ZrLuSbO6 (P312) / SevenNet-l3i5 (machine-learned potential) / volume 13.2 Å³ per atom
ordered ZnS0.5Se0.5 (Cm) / DFT-LDA / volume 20.2 Å³ per atom
lithium metasilicate (Cmc2_1) / GGA-PBEsol / volume 9.8 Å³ per atom [experiment: volume = 9.84 Å³/atom (diffraction)]
bismuth oxysulfide (Pnnm) / GGA-PBEsol / volume 17.4 Å³ per atom